Simulation summary

* Hf2ZrBa3O9 (P4/mmm, tetragonal): DFT (LDA) lattice constant a 4.128 Å, lattice constant c 12.39 Å
* GeSi5C5Sn (P3m1, trigonal): DFT-PBE lattice constant a 3.254 Å, lattice constant c 16.81 Å
* AlGa3Sb4 (Cm, monoclinic): DFT-PBEsol lattice constant a 14.23 Å, lattice constant b 8.629 Å, lattice constant c 10.31 Å
* Cd2STe (P3m1), under +3% of biaxial strain in the (0001) plane (on the ordered crystal's own axes): DFT-PBEsol lattice constant a 4.477 Å, lattice constant c 6.960 Å
* Ce2TeI2 (R-3m, rhombohedral): PBE+D3(BJ) lattice constant a 4.354 Å, lattice constant c 32.53 Å, density 6.171 g/cm³, mean distance to the nearest neighbour 3.142 Å, mean spacing of the layers 10.85 Å
* NbO2, sheet: DFT-PBEsol lattice constant a 2.946 Å, mean distance to the nearest neighbour 2.064 Å, height between the outermost atoms 2.340 Å, mean distance from Nb to its 6 nearest neighbours 2.064 Å
* Mo3WS8 (P-6m2, hexagonal), Ga dopant on a W site (Ga_W), 1 in every 4 substituted: PBE+D3(BJ) lattice constant a 3.172 Å, lattice constant c 24.01 Å, mean distance from the doped site to its 6 nearest neighbours 2.429 Å, change in volume per atom 0.791 %
* rock salt barium sulfide: DFT-PBEsol lattice constant a 6.362 Å [measured: a = 6.388 Å (cubic, 298 K)]
* Mg2SrCS (P3m1, trigonal): DFT-PBEsol lattice constant a 3.952 Å, lattice constant c 7.020 Å
* SnCdZr4C2 (P-6m2, hexagonal): DFT (LDA) lattice constant a 3.307 Å, lattice constant c 14.68 Å
* InAl3PAs2Sb (Amm2, orthorhombic): DFT-r2SCAN lattice constant a 3.780 Å, lattice constant b 10.80 Å, lattice constant c 7.898 Å
* AlGaSb2 (R3m, rhombohedral): DFT (LDA) lattice constant a 4.307 Å, lattice constant c 21.12 Å
* MoNb2TiSi8 (C222, orthorhombic), Ga dopant on a Si site (Ga_Si) (next to 1 Mo, 3 Nb, 9 Si and 1 Ti), 1 in every 16 substituted: DFT-r2SCAN lattice constant a 8.341 Å, lattice constant b 8.625 Å, lattice constant c 4.754 Å, mean distance from the doped site to its 14 nearest neighbours 2.844 Å, change in volume per atom 0.693 %
* Ge7C (P3m1, trigonal), Ga dopant on a Ge site (Ga_Ge) (site 5 of 7), dopant: Ga, 3.57%: DFT-PBEsol lattice constant a 3.818 Å, lattice constant c 12.74 Å, mean distance from the doped site to its 4 nearest neighbours 2.394 Å, change in volume per atom -0.131 %
* tungsten mononitride (P63mc, hexagonal), S dopant on a N site (S_N), 1 in every 18 substituted: DFT-PBE lattice constant a 2.970 Å, lattice constant c 6.377 Å, mean distance from the doped site to its 4 nearest neighbours 2.477 Å, change in volume per atom 2.682 %
* TaHfSe4 (P2/m, monoclinic): PBE+D3(BJ) lattice constant a 6.079 Å, lattice constant b 3.562 Å, lattice constant c 6.193 Å, density 8.362 g/cm³, mean distance to the nearest neighbour 2.613 Å, β of the conventional cell 90.11 °
* zinc indium sulfide, two-dimensional crystal, at an in-plane biaxial strain of +1.2%: PBE+D3(BJ) lattice constant a 3.962 Å, height between the outermost atoms 9.254 Å
* Ti4ZrN5 (Immm, orthorhombic), O dopant on a N site (O_N) (site 1 of 3), dopant: O, 10%: DFT-r2SCAN lattice constant a 3.051 Å, lattice constant b 4.349 Å, lattice constant c 15.27 Å, mean distance from the doped site to its 6 nearest neighbours 2.266 Å, change in volume per atom 0.397 %
* CrAuO2 (C2/m, monoclinic): DFT (LDA) lattice constant a 4.898 Å, lattice constant b 2.937 Å, lattice constant c 6.372 Å
* LiSi2N3, (110) film, about 9 Å thick (on the ordered crystal's own axes): DFT-PBE lattice constant a 4.812 Å, lattice constant b 5.344 Å, mean distance to the nearest neighbour 1.748 Å, height between the outermost atoms 7.844 Å
* Hg2SSe (P3m1, trigonal), P dopant on a Se site (P_Se) (site 2 of 3), 1 in every 9 substituted: DFT-PBE lattice constant a 4.322 Å, lattice constant c 21.24 Å, mean distance from the doped site to its 4 nearest neighbours 2.486 Å, change in volume per atom -0.967 %
* PdSeS (P21/c, monoclinic): DFT-PBEsol lattice constant a 7.299 Å, lattice constant b 5.615 Å, lattice constant c 5.730 Å
* orthorhombic thallium iodide: r²SCAN+rVV10 lattice constant a 4.595 Å, lattice constant b 12.85 Å, lattice constant c 5.174 Å [measured: a = 4.582, b = 12.92, c = 5.251 Å (diffraction, on the paper's own axes)]
* SnGe2Si2 (Cm), Al substituting for Si (site 3 of 4), 1 in 12: DFT-PBE lattice constant a 7.144 Å, lattice constant b 4.128 Å, lattice constant c 17.00 Å, mean distance from the doped site to its 4 nearest neighbours 2.565 Å, change in volume per atom 0.055 %
* AlCo2Nb (P4/mmm, tetragonal): DFT-r2SCAN lattice constant a 2.774 Å, lattice constant c 6.525 Å, density 7.864 g/cm³, mean distance to the nearest neighbour 2.500 Å, shortest distance between two atoms 2.445 Å
* cubic sodium bismuthide, Ge dopant on a Bi site (Ge_Bi), 1 in every 8 substituted: DFT-PBEsol lattice constant a 7.569 Å, mean distance from the doped site to its 8 nearest neighbours 3.183 Å, change in volume per atom -1.170 %
* Nb2Ba4O9 (P63/m, hexagonal), Pb dopant on a Ba site (Pb_Ba) (site 3 of 3), 1 in every 8 substituted: DFT-PBEsol lattice constant a 6.048 Å, lattice constant c 16.06 Å, mean distance from the doped site to its 6 nearest neighbours 2.471 Å, change in volume per atom -2.648 %
* NbTaC2 (C2/m, monoclinic): DFT-r2SCAN lattice constant a 10.49 Å, lattice constant b 3.163 Å, lattice constant c 5.485 Å, density 11.04 g/cm³, mean distance to the nearest neighbour 2.229 Å, β of the conventional cell 100.0 °
* AlCuTi2 (Pmmm, orthorhombic): DFT-PBE lattice constant a 2.910 Å, lattice constant b 3.910 Å, lattice constant c 5.376 Å, density 5.056 g/cm³, mean distance to the nearest neighbour 2.663 Å, shortest distance between two atoms 2.637 Å
* β-TaNO (P21/c): DFT-PBEsol lattice constant a 4.958 Å, lattice constant b 5.028 Å, lattice constant c 5.178 Å, density 11.02 g/cm³, mean distance to the nearest neighbour 2.023 Å, β of the conventional cell 99.83 ° [measured: a = 4.967, b = 5.035, c = 5.183 Å (baddeleyite (monoclinic), 300 K, powder XRD, on the paper's own axes)]
* SnGe3 (P3m1, trigonal), In dopant on a Sn site (In_Sn) (site 2 of 2), dopant: In, 12.5%: DFT-PBEsol lattice constant a 4.160 Å, lattice constant c 13.70 Å, mean distance from the doped site to its 4 nearest neighbours 2.586 Å, change in volume per atom -0.174 %
* CrLi2O3 (Cc, monoclinic): DFT-PBE lattice constant a 5.181 Å, lattice constant b 8.444 Å, lattice constant c 5.003 Å, density 3.764 g/cm³, mean distance to the nearest neighbour 1.954 Å, β of the conventional cell 113.3 °